DFT results

MgMnMo<sub>2</sub>O<sub>8</sub> (P-1, #2), 2 + 2 superlattice
functional: r²SCAN
remark: not the ground state
largest spin moment on one atom: 4.369 μB

In2AlGaN2As2 (Pm), 1 + 1 superlattice
functional: r²SCAN
volume: 19 Å³ per atom

ordered Ba<sub>0.5</sub>Ca<sub>0.5</sub>Ag<sub>2</sub> (Pmmm, #47), 1 + 1 superlattice
functional: MS2
reflectance at 589 nm: 65.87 %
refractive index at 589 nm: 1.409
extinction coefficient at 589 nm: 3.273
refractive index at 193 nm: 0.901
extinction coefficient at 193 nm: 1.283

CrHfC<sub>2</sub> (I4<sub>1</sub>/amd, #141)
functional: HSEsol
largest spin moment on one atom: 2.161 μB

MgSnSi<sub>2</sub>O<sub>6</sub>, 2D slab, two layers, parallel, Sn over Mg
functional: HSE06+D3
remark: doubtful: two programs disagree under rev-vdW-DF2
computed smallest direct gap: 2.579 eV

Ni<sub>3</sub>Cd (P6<sub>3</sub>/mmc, #194)
functional: r²SCAN
density of states within about 0.4 eV of the Fermi level: 0.916 states/eV per atom
spin polarisation near the Fermi level: -60.65 %
largest spin moment on one atom: 0.551 μB

CrFeGe<sub>2</sub> (Fm-3m, #225)
functional: MS-PBEl
remark: doubtful: it includes the strain energy of another functional's geometry
formation energy: 0.1 eV per atom

Cu<sub>5</sub>Pt<sub>5</sub>InPb (Pmmm, #47), 1 + 1 superlattice
functional: MACE-MPA-0 (machine-learned potential)
formation energy: -0.2 eV per atom

Ga<sub>2</sub>Al<sub>2</sub>P<sub>3</sub>Sb (P3m1, #156)
functional: r²SCAN
lattice constant a: 3.968 Å
lattice constant c: 13.12 Å
density: 3.787 g/cm³
mean distance to the nearest neighbour: 2.400 Å
mean distance from Al to its 4 nearest neighbours: 2.435 Å

MgCu<sub>2</sub>SnTe<sub>4</sub> (P-42m, #111)
functional: DFT-LDA
density of states within about 0.4 eV of the Fermi level: 0.250 states/eV per atom

Cu2InAlS2TeSe (P1), 1 + 1 superlattice
functional: PET-MAD-S 1.6 (machine-learned potential)
bulk modulus: 63 GPa

NbNiPd (Pmmn), 2 + 2 superlattice
functional: r²SCAN
density of states within about 0.4 eV of the Fermi level: 0.663 states/eV per atom

Ag<sub>2</sub>AlGaS<sub>4</sub> (P222<sub>1</sub>, #17), 2 + 2 superlattice
functional: HSE
remark: doubtful: two programs disagree under PBEsol
mean distance from Ga to its 4 nearest neighbours: 2.288 Å

SrCaPd4Al2 (Pmm2), 1 + 1 superlattice
functional: MACE-MPA-0 (machine-learned potential)
volume: 22 Å³ per atom

Ca<sub>2</sub>MgH<sub>6</sub> (P-3m1, #164)
functional: HSE
remark: doubtful
electron effective mass: 0.45 electron masses

LaAgIn<sub>3</sub> (I4mm, #107)
functional: HSE
bulk modulus: 63 GPa

Co4LiGaGe2 (P4/mmm), 1 + 1 superlattice
functional: optPBE-vdW
density of states within about 0.4 eV of the Fermi level: 0.648 states/eV per atom

CuInSeS (Pmm2, #25), 3 + 3 superlattice
functional: B1WC
computed band gap: 0.7 eV
measured: CuInSeS (I-42d): band gap = 1.25 eV (powder, diffuse reflectance)

BaSrFe2Co2P4 (C222), 2 + 2 superlattice
functional: r²SCAN
formation energy: -0.8 eV per atom

3R-tungsten diselenide (R3m, #160)
functional: r2SCAN+rVV10
bulk modulus: 51 GPa
measured: WSe2 (P63/mmc): bulk modulus = 72 GPa

NbMo2Al (P4/mmm)
functional: GGA-PBEsol
volume: 16 Å³ per atom

Y<sub>2</sub>FeAu (P4/mmm, #123)
functional: DFT-LDA
remark: doubtful
magnetic moment: 0.0 μB per atom

HfRuSi (P-6m2, #187)
functional: optB88-vdW
density of states within about 0.4 eV of the Fermi level: 0.702 states/eV per atom

TiPdGe (Pnma, #62)
functional: PET-OMat-S (machine-learned potential)
formation energy: -0.7 eV per atom